First-principles data

With r2SCAN meta-GGA, we obtain for the AgMg₂₆Se₂₆At (010) surface (space group Cm) a surface energy of 0.51 J/m2.
Calculations on Ti18Ta2O41 (space group C2) with r2SCAN+U yield a volume of 11.4 Å³/atom.
With r2SCAN meta-GGA, we obtain for potassium tetrafluoroborate (space group P2₁3) a volume of 13.7 Å³/atom. In the lab, KBF4 (Pnma) shows a volume of 13.90 Å³/atom (diffraction).
Calculations on the Mg6Cu16Si7-type Ta₆Ni₁₆Ge₇ (100) surface (ISPIN = 1) with r2SCAN meta-GGA yield a surface energy of 2.24 J/m2.
With r2SCAN meta-GGA, we obtain for the V₄Mo₃Tc (011̄8) surface (space group R3̄m) a surface energy of 3.00 J/m2.
With r2SCAN meta-GGA, we obtain for Hg₃Te₂Br₂ (space group I2₁3) an electronic permittivity by r2SCAN of 6.80.
With HSE06 hybrid DFT, we obtain for Cu2GeTeS2 (space group Imm2) a calculated band gap of 1.08 eV.
With r2SCAN meta-GGA, we obtain for TiTaMoC₃ (space group Cmcm) a density of 9.57 g/cm³, an energy above competing phases of 21 meV/atom, a cohesive energy of 7.50 eV/atom and a states at Fermi level of 0.10 per eV per atom.
Calculations on Ni₁₆CuSn₃GePTeSe (space group I4mm) with r2SCAN meta-GGA yield a flatness of the equilibrium shape of 3.95, a share of the equilibrium shape on its main form of face of 64 %, a mean surface energy of the equilibrium shape of 0.79 J/m², a formation energy of a 5 nm particle of -0.111 eV per atom and a sphericity of the equilibrium shape of 0.69.
Calculations on Ni2InGa (space group P63/mmc) with r2SCAN meta-GGA yield a shear modulus of 70 GPa and a Young's modulus of 179 GPa.
With r2SCAN meta-GGA, we obtain for the Nb₃N (100) surface (space group Pnma) a surface energy of 2.43 J/m2.
Calculations on monocalcium aluminate (space group P2₁/m) with r2SCAN meta-GGA yield an energy of formation of -3.33 eV/atom. In the lab, CaAl2O4 (orthorhombic) shows a formation enthalpy of -2326 kJ/mol.
Calculations on CuAlF₆ (space group P2₁/c) with HSE06 hybrid DFT yield a calculated least direct gap of 3.94 eV.
Calculations on MgCu₃Zn₃ (space group I4̄3m) with r2SCAN meta-GGA yield a volume of 14.0 Å³/atom.
With r2SCAN meta-GGA, we obtain for the (0001) surface of Zr3N2Cl2 (space group P63/mmc) a work function of 3.78 eV.
With DD-r2SCANH with spin-orbit coupling, we obtain for Tl3SbTe3 (space group P213) a calculated band gap of 0.86 eV.